| formula | space group | case | theory | remark | formation energy [eV/atom] | expt. |
|---|---|---|---|---|---|---|
| monoclinic AlGaIn₃N₅ | Cm, monoclinic | - | DFT (LDA) | doubtful: it includes the strain energy of another functional's geometry | -0.3 | - |
| trigonal V₅Ta₅N₁₂ | P321, trigonal | - | MACE-MPA-0 (machine-learned potential) | - | -1.1 | - |
| trigonal ZnCdMgO₃ | P3m1, trigonal | - | DFT-PBEsol | - | -1.7 | - |
| orthorhombic Zr₃GeO₈ | Cmmm, orthorhombic | - | MACE-MPA-0+D3(BJ) (machine-learned potential) | - | -3.1 | - |
| orthorhombic GaIn₂As₃ | Imm2, orthorhombic | - | DFT-PBE | - | -0.3 | - |
| cubic calcium disilicide | P4₁32, cubic | - | rSCAN | doubtful: it includes the strain energy of another functional's geometry | -0.4 | CaSi2 (C12, R-3m): formation enthalpy -151 kJ/mol, or -0.522 eV/atom (298 K) |
| orthorhombic TiZr₃O₈ | Pmm2, orthorhombic | - | rSCAN | doubtful: it includes the strain energy of another functional's geometry | -3.6 | - |
| cubic Ba₂SbPO₆ | Fm3̄m, cubic | - | MACE-MPA-0 (machine-learned potential) | - | -2.2 | - |
| trigonal GeSiCSn | P3m1, trigonal | - | PET-OMat-S (machine-learned potential) | - | 0.4 | - |
| Cs2Ag2Br3Cl3 | Fmm2 | - | DFT-PBEsol | - | -1.1 | - |
| rhombohedral NaSbN₂ | R3̄m, rhombohedral | - | rSCAN | doubtful: it includes the strain energy of another functional's geometry | 0.0 | - |
| cubic NaTaO3 | Pm-3m | - | DFT (LDA) | - | -2.9 | NaTaO3 (orthorhombic perovskite, Pnma): formation enthalpy -1378 kJ/mol (powder, 298 K, oxide melt solution calorimetry with thermochemical cycle) |
| orthorhombic SnZrSrBaO₆ | Pmmm, orthorhombic | - | DFT-PBE | doubtful: it includes the strain energy of another functional's geometry | -2.6 | - |
| MoGa2B2 | Imm2 | - | DFT-PBEsol | - | 0.1 | - |
| NiVAsO6 | Cc | - | DFT-PBE | doubtful: it includes the strain energy of another functional's geometry | -1.4 | - |
| Cd2Zn3Te5 | R3m | - | PW91 | doubtful: it includes the strain energy of another functional's geometry | -0.4 | - |
| trigonal ScBN₂ | P3m1, trigonal | - | SevenNet-l3i5 (machine-learned potential) | - | -0.8 | - |
| hexagonal TiHfN₂ | P6̄m2, hexagonal | - | DFT-PBEsol | - | -1.6 | - |
| Ba2TiRuO6 | P4/mmm | - | DFT-r2SCAN | doubtful | -2.7 | - |
| rhombohedral Na₅Cl₄Br | R3̄m, rhombohedral | - | PET-OMat-S (machine-learned potential) | - | -1.9 | - |
| SrBiSe2F | - | sheet | DFT-PBEsol | - | -1.7 | - |
| trigonal Hf₂Si₄C₃Ge₃ | P3m1, trigonal | - | DFT-PBE | doubtful: it includes the strain energy of another functional's geometry | 0.1 | - |
| orthorhombic ZrTi₂O₆ | Immm, orthorhombic | - | DFT-PBEsol | - | -3.1 | - |
| orthorhombic AlC₂N | P222₁, orthorhombic | - | DFT-PBEsol | - | 0.4 | - |